Ag3Pt (space group Pm-3m, cubic) (+3% uniaxial deformation along [111]) was studied in PET-OMAD-S (machine-learned potential) (remark: without LO-TO splitting), where its highest optical phonon frequency at Γ equals 186 cm^-1.

BaIn2Ga2 (space group I4/mmm) (at 4 GPa) was studied in r2SCAN (remark: without LO-TO splitting), where its highest optical phonon frequency at Γ equals 236 cm^-1.

Within rVV10, V2Mo2SSe7 (space group P3m1) (remark: without LO-TO splitting) is found to have a highest optical phonon frequency at Γ of 399 cm^-1.

PdK2S2 (space group Cmc21, orthorhombic) was studied in PBEsol (remark: without LO-TO splitting), where its highest optical phonon frequency at Γ equals 327 cm^-1.

Within PET-OMAD-S (machine-learned potential), SnPdSe2 (space group R-3m, rhombohedral) (remark: without LO-TO splitting) is found to have a highest optical phonon frequency at Γ of 159 cm^-1.

Within PBEsol, InZnIrZr (space group F-43m, cubic) (+2% uniaxial deformation along [110], cell otherwise fixed) (remark: without LO-TO splitting) is found to have a highest optical phonon frequency at Γ of 190 cm^-1.

Within MACE-MPA-0 (machine-learned potential), CoBa3O6 (space group C2/m, monoclinic) (remark: without LO-TO splitting) is found to have a highest optical phonon frequency at Γ of 516 cm^-1.

Within r2SCAN+D3(BJ), LiLuO2 (space group P63/mmc, hexagonal) (remark: without LO-TO splitting) is found to have a highest optical phonon frequency at Γ of 923 cm^-1.

ordered Cd0.2Hg0.8S (space group I-4, tetragonal) was studied in Stillinger-Weber (force field) (remark: without LO-TO splitting), where its highest optical phonon frequency at Γ equals 357 cm^-1.

Within r2SCAN, InAgMg2Se4 (space group I-42m, tetragonal) (external pressure of 2 GPa) (remark: without LO-TO splitting) is found to have a highest optical phonon frequency at Γ of 297 cm^-1.

Within PET-OMAD-S (machine-learned potential), Al2CS (space group P-4m2) (remark: without LO-TO splitting) is found to have a highest optical phonon frequency at Γ of 714 cm^-1.

InZnNbHf (space group P4mm, tetragonal) was studied in HSE03 (remark: without LO-TO splitting), where its highest optical phonon frequency at Γ equals 219 cm^-1.

ordered SrZr0.5Ti0.5O3 (space group C2/m, monoclinic) (ε_biax = +1.6% in the (001) plane, all other strains zero) was studied in r2SCAN (remark: without LO-TO splitting), where its highest optical phonon frequency at Γ equals 786 cm^-1.

Within HSE06, wolframite-type NbInO4 (+4.5% shear, axes [100] and [010]) (remark: without LO-TO splitting) is found to have a highest optical phonon frequency at Γ of 829 cm^-1. In experiments on unstrained NbInO4 (P2/c), the highest zone-centre phonon is 817 cm⁻¹ (powder, Raman spectroscopy).

MoSe3 (space group P21/c, monoclinic) was studied in PBEsol (remark: without LO-TO splitting), where its highest optical phonon frequency at Γ equals 284 cm^-1.

Within r2SCAN, K2O (space group Pnma, orthorhombic) (remark: without LO-TO splitting) is found to have a highest optical phonon frequency at Γ of 331 cm^-1.

Within HSE06, Au3CaSi (space group I4mm, tetragonal) (remark: doubtful: it relaxed to a cell whose proportions differ from the given one's by over 8%; without LO-TO splitting) is found to have a highest optical phonon frequency at Γ of 343 cm^-1.

Within MACE-MPA-0 (machine-learned potential), TiWTa2C4 (space group Cmmm, orthorhombic) (remark: without LO-TO splitting) is found to have a highest optical phonon frequency at Γ of 711 cm^-1.

Pd3Hf (space group Pm-3m, cubic) was studied in optB86b-vdW (remark: without LO-TO splitting), where its highest optical phonon frequency at Γ equals 204 cm^-1.

Within PBEsol, Sc3Se2SF3 (space group R32, rhombohedral) (remark: without LO-TO splitting) is found to have a highest optical phonon frequency at Γ of 384 cm^-1.

PtI2Br2 (space group P2/m, monoclinic) was studied in HSE06+D3(BJ) (remark: without LO-TO splitting), where its highest optical phonon frequency at Γ equals 228 cm^-1.

Within HSE03, AlHf2Si2 (space group Immm, orthorhombic) (remark: without LO-TO splitting) is found to have a highest optical phonon frequency at Γ of 451 cm^-1.

AgSc2Si2 (space group P4/mbm, tetragonal) was studied in PBEsol (remark: without LO-TO splitting), where its highest optical phonon frequency at Γ equals 419 cm^-1.

MnSi4 (space group Im-3m, cubic) (using the MnGe4 cell parameters) was studied in r2SCAN (remark: doubtful; without LO-TO splitting), where its highest optical phonon frequency at Γ equals 334 cm^-1.